When Bi2Ca in Cmcm, orthorhombic is calculated with DFT (PBEsol), the formation energy from the elements is -0.59 eV per atom. We ran r2SCAN+rVV10 on Zr2HfS2Se2Te2 in C2, monoclinic (remark: doubtful: it includes the strain energy of another functional's geometry) and found that its formation energy from the elements is -1.47 eV per atom. We ran PBEsol+D3 on Hg2AlIn3Te8 in C2 and found that its formation energy from the elements is -0.28 eV per atom. When demicheleite-(Cl) (BiSCl) in Pnma, orthorhombic is calculated with PBE+D3(BJ), the formation energy from the elements is -0.79 eV per atom. In the lab, it shows a formation enthalpy of -207.5 kJ/mol (powder, 298 K, decomposition pressure measurements). We ran DFT (PBE) on Nb2MnSi6 in C222 and found that its formation energy from the elements is -0.43 eV per atom. We ran r2SCAN meta-GGA on NaLi2Cu3Cl6 in P31m (remark: doubtful: it includes the strain energy of another functional's geometry) and found that its formation energy from the elements is -1.29 eV per atom. We ran PBE+D3(BJ) on β-InSe in P63/mmc and found that its formation energy from the elements is -0.48 eV per atom. Measurements on InSe (phase not stated) find a formation enthalpy of -28.2 kcal/mol (298 K, combustion calorimetry). We ran rev-vdW-DF2 on In4Te2SeS in Cm, monoclinic and found that its formation energy from the elements is -0.38 eV per atom. When TaVNb2O10 in P1 is calculated with DFT (PBE), the formation energy from the elements is -2.59 eV per atom. When ZnMgSr4N4 in Cmmm, orthorhombic is calculated with SCAN, the formation energy from the elements is -0.71 eV per atom. When TiZr2C3 in Immm, orthorhombic is calculated with DFT (PBEsol) (remark: doubtful: it includes the strain energy of another functional's geometry), the formation energy from the elements is -0.85 eV per atom. When a two-dimensional structure of In2TeSe in P3m1, trigonal (1-layer) is calculated with DFT-LDA (remark: doubtful: it includes the strain energy of another functional's geometry), the formation energy from the elements is -0.32 eV per atom. We ran SevenNet-l3i5 (machine-learned potential) on TaLaN2F2 in Cmc21, orthorhombic and found that its formation energy from the elements is -2.22 eV per atom. We ran PET-MAD-S 1.6+D3(BJ) (machine-learned potential) on ZnSiN2 in P3m1, trigonal and found that its formation energy from the elements is -0.73 eV per atom. When a two-dimensional structure of PtSn2VS8 in P2, monoclinic (1-layer) is calculated with MACE-MPA-0 (machine-learned potential) (remark: doubtful: it includes the strain energy of another functional's geometry), the formation energy from the elements is -0.44 eV per atom. We ran DFT (PBEsol) on InTaS2 in P-6m2, hexagonal (remark: doubtful: it includes the strain energy of another functional's geometry) and found that its formation energy from the elements is -1.01 eV per atom. When Y3Th in Pm-3m is calculated with DFT (PBEsol), the formation energy from the elements is 0.04 eV per atom. We ran PET-OMAD-S (machine-learned potential) on Sn3Ge3Si4 in R3m and found that its formation energy from the elements is 0.09 eV per atom. We ran PET-MAD-S 1.6+D3(BJ) (machine-learned potential) on In4Ga3AlN8 in Pm and found that its formation energy from the elements is -0.49 eV per atom. We ran DFT (PBEsol) on Ta2YLaO8 in P2, monoclinic and found that its formation energy from the elements is -3.32 eV per atom. We ran PET-OMat-S+D3(BJ) (machine-learned potential) on In2Sc3N5 in C2/m, monoclinic and found that its formation energy from the elements is -1.20 eV per atom. When alpha-Si3N4 in P31c is calculated with revPBE (remark: doubtful: it includes the strain energy of another functional's geometry), the formation energy from the elements is -1.01 eV per atom. When it is measured, the formation enthalpy is -850.9 kJ/mol (α). We ran PET-MAD-S 1.6 (machine-learned potential) on Y2AlIn5 in I4/mmm and found that its formation energy from the elements is -0.50 eV per atom. When Ag2As2S3TeSe2 in Cm is calculated with PBE+rVV10L (remark: doubtful: it includes the strain energy of another functional's geometry), the formation energy from the elements is 0.02 eV per atom. We ran PET-MAD-S 1.6 (machine-learned potential) on Sn4AuCu3Mg4 in P-43m, cubic and found that its formation energy from the elements is -0.26 eV per atom. We ran PET-OMat-S (machine-learned potential) on Fe3OsB4 in Pm, monoclinic and found that its formation energy from the elements is -0.24 eV per atom. We ran DFT (PBE) on PdSeS in Pca21, orthorhombic (remark: doubtful: it includes the strain energy of another functional's geometry) and found that its formation energy from the elements is -0.24 eV per atom. We ran DFT (PBEsol) on TiCoO3 in R-3, rhombohedral and found that its formation energy from the elements is -2.12 eV per atom. Experimentally, it has a formation enthalpy of -1208 kJ/mol (298 K, Kubaschewski's thermochemical tables). We ran r2SCAN meta-GGA on CdHgZnSe3 in P3m1 (remark: doubtful: it includes the strain energy of another functional's geometry) and found that its formation energy from the elements is -0.58 eV per atom. We ran DFT (PBEsol) on Bi3ScO4Se2 in Amm2, orthorhombic and found that its formation energy from the elements is -1.48 eV per atom. We ran DFT (PBE) on LiNO2 in Imm2 and found that its formation energy from the elements is -0.91 eV per atom. In the lab, LiNO2 (phase not stated) shows a formation enthalpy of -372.4 kJ/mol, or -0.9649 eV/atom (298 K). When MoWSe4 in Pmmn, orthorhombic is calculated with PBE+D3(BJ), the formation energy from the elements is -0.62 eV per atom.